Q: What does BEEF-vdW give for tetragonal Pt$_3$Ni$_5$ [I$\bar{4}$m2, tetragonal]?
A: The magnetic moment per atom is 0.6 Bohr magnetons per atom.

Task: estimate the mBEEF result for cubic Rb$_2$MnFeC$_6$N$_6$ [Fm$\bar{3}$m, cubic] (on the lattice of Cs2MnFeC6N6) (remark: doubtful: a control may not isolate what it is meant to, or may not be quite as described).
Answer: magnetic moment per atom 0.3 Bohr magnetons per atom

Q: What does DFT (PBEsol) give for tetragonal La$_3$Mn$_2$N$_3$P$_2$ [I4/mmm, tetragonal]?
A: The magnetic moment per atom is 0.3 Bohr magnetons per atom.

Q: What does mTASK give for rhombohedral NiTiO$_3$ (nickel titanium oxide) [R32, rhombohedral] (R32 order with 88% unlike pairs) (remark: not the ground state)?
A: The magnetic moment per atom is 0.4 Bohr magnetons per atom.
Experimentally, NiTiO3 (R-3) has a saturation moment per atom of 0.446 μB (in a saturating field, 1.5 K, pulsed-field magnetisation).

Q: What does hybrid DFT (HSE06) give for rhombohedral Ru$_2$CoNi$_2$Al$_3$ [R3m, rhombohedral] (remark: doubtful: the run may have ended in a false, metastable or unconverged electronic or spin state)?
A: The magnetic moment per atom is 0.5 Bohr magnetons per atom.

Q: What does WC give for Hf2VRu [P4/mmm] (remark: not the ground state)?
A: The magnetic moment per atom is 0.5 Bohr magnetons per atom.

Q: What does DFT-LDA give for Nb2FeIr [P4/mmm] (on the lattice of Hf2FeIr)?
A: The magnetic moment per atom is 0.5 Bohr magnetons per atom.

Task: estimate the PBEsol+SOC result for cubic PuSi (plutonium monosilicide) [F$\bar{4}$3m, cubic] (remark: not the ground state).
Answer: magnetic moment per atom 2.2 Bohr magnetons per atom
In experiments on PuSi (Pnma), the saturation moment per atom is 0.165 μB (saturation magnetisation).